Calculated properties

Formula & Space group & System & observed & Theory & Remark & Result \\
\hline
rock-salt HfN & Fm-3m & - & volume 11.53 Å³/atom (diffraction) & DFT (PBE) & - & volume 11.7 Å³ per atom \\
Cr1 Li2 Ni1 O4 & Imma, #74 & - & - & PBE+U & - & net moment 0.50 μB per atom \\
Ge1 O7 Si1 Y2 & Cm, #8 & - & - & SevenNet-0 (machine-learned potential) & - & lowest optical phonon at the zone centre (negative if imaginary) 92.44 cm⁻¹ \\
zirconium(IV) selenide & - & two-dimensional structure & - & DFT (LDA) & - & calculated smallest direct gap 1.031 eV \\
CuAu-ordered GaAlN2 & P-4m2 & - & - & B3LYP & - & calculated smallest direct gap 4.377 eV \\
Co1 Mn1 Se1 Te1 & P3m1, #156 & - & - & DFT (PBE) & doubtful & net moment 0.74 μB per atom \\
Al3 Ga3 Zr2 & P-4m2, #115 & - & - & DFT (PBE) & - & volume 17.4 Å³ per atom \\
Bi1 Sb3 Se2 Te4 & - & two-dimensional structure, +0.8% uniaxial strain in its plane, at right angles to a shortest lattice vector & - & r2SCAN+rVV10 & - & calculated band gap 0.83 eV \\
gallium sesquiselenide & P6122, #178 & - & Ga2Se3 (Cc): volume 24.56 Å³/atom (diffraction) & PET-OMat-S (machine-learned potential) & - & volume 26.5 Å³ per atom \\
rutile titanium(IV) oxide & P42/mnm, #136 & +2.4% biaxial strain in the (110) plane & unstrained TiO2 (anatase, I41/amd): hole mass 0.8 m_e & DFT (PBE) & - & hole mass (harmonic mean over directions) 3.113 m_e; energy relative to the unstrained cell 20.09 meV/atom; mean in-plane stress, positive in tension 12.08 GPa \\
Mo1 O12 W3 & I4mm, #107 & +0.5% biaxial strain in the (001) plane & - & DFT (PBEsol) & - & energy relative to the unstrained cell 0.866 meV/atom; mean in-plane stress, positive in tension 2.269 GPa \\
Ga1 In3 Se3 Te1 & Cm, #8 & +1% uniaxial strain along [001] & - & HSE06@PBE & - & calculated band gap 0.80 eV \\
Co1 Ru1 Si2 & P21, #4 & +2.4% shear strain between [010] and [100] & - & DFT (PBEsol) & - & density of states within about 0.2 eV of the Fermi level 0.614 states/eV per atom; spin polarisation near the Fermi level -11.76 %; largest spin moment on one atom 0.542 μB; energy relative to the unstrained cell 2.528 meV/atom; shear stress 2.779 GPa \\
Li2 Mg1 O7 Ta2 & I4/mmm, #139 & - & - & SevenNet-l3i5+D3(BJ) (machine-learned potential) & - & volume 11.6 Å³ per atom \\
Al1 In1 O6 Zn3 & R3m, #160 & +2% uniaxial strain along [0001] & - & PET-MAD-S 1.6 (machine-learned potential) & - & volume 11.5 Å³ per atom \\
Al1 Cu2 Ga1 O4 & Imm2, #44 & +1% biaxial strain in the (001) plane, other dimensions held & - & DFT (LDA) & - & mean electron mass 0.52 electron masses \\
Al2 Ga1 N4 Sc1 & P3m1, #156 & P3m1 order with 30% unlike pairs & - & DFT (r2SCAN) & doubtful: it includes the strain energy of another functional's geometry & energy relative to the P3m1 order with 20% unlike pairs 5.359 meV/atom \\
YCuOSe & R3m & - & - & MACE-MPA-0 (machine-learned potential) & - & lowest optical phonon at the zone centre (negative if imaginary) 78.20 cm⁻¹ \\
AuCu2AsS4 & P-42m & - & - & DFT (PBE) & - & energy of formation -0.07 eV per atom \\
As3 B5 N2 & Imm2, #44 & at 4 GPa & - & DFT (PBE) & - & calculated band gap 0.00 eV \\
pyrite-type platinum dibismuthide & Pa-3, #205 & - & - & PW91 & - & density of states within about 0.4 eV of the Fermi level 0.384 states/eV per atom \\
Ag1 K1 Te1 & P4/nmm, #129 & - & - & SCAN & - & calculated band gap 1.15 eV \\
Hf1 O5 W1 & I4mm, #107 & - & - & CHGNet 0.3.0 (machine-learned potential) & without LO-TO splitting & top optical phonon 1001 cm⁻¹ \\
O4 Ru1 Ti1 & Cmmm, #65 & +1.5% biaxial strain in the (100) plane & - & DFT (PBE) & - & density of states within about 0.2 eV of the Fermi level 0.591 states/eV per atom; spin polarisation near the Fermi level -43.39 %; largest spin moment on one atom 0.826 μB; energy relative to the unstrained cell 8.163 meV/atom; mean in-plane stress, positive in tension 7.747 GPa \\
Mo1 Te4 Ti1 & P21/m, #11 & -3% biaxial strain in the (001) plane & - & DFT (LDA) & - & volume 24.3 Å³ per atom \\
2H-WSSe & P63mc & +4.5% shear strain between [1-100] and [11-20] & - & PBE+D3(BJ) & - & lowest optical phonon at the zone centre (negative if imaginary) 27.37 cm⁻¹; mean electronic relative permittivity 12.52; long-wavelength refractive index (mean over directions) 3.538 \\
S8 Sn3 Zr1 & R-3m, #166 & +3.6% uniaxial strain along [0001] & - & PET-OMat-S (machine-learned potential) & - & volume 25.0 Å³ per atom \\
CuPdNiIn & F-43m & - & - & PET-OMat-S (machine-learned potential) & without LO-TO splitting & top optical phonon 197 cm⁻¹ \\
Sn3GeO4 & Cm & - & - & rev-vdW-DF2 & - & energy of formation -1.29 eV per atom \\
Mo7 Ta1 & C2/m, #12 & - & - & DFT (r2SCAN) & - & density of states within about 0.2 eV of the Fermi level 0.509 states/eV per atom \\
MoRu & P-6m2 & -1.2% biaxial strain in the (0001) plane & - & DFT (PBEsol) & - & volume 14.1 Å³ per atom \\
GaN & P-6m2 & - & GaN (P63mc): formation enthalpy -130 kJ/mol, or -0.67 eV per atom (a quantity whose measured values have been debated) & PBE+D3 & - & energy of formation 0.36 eV per atom \\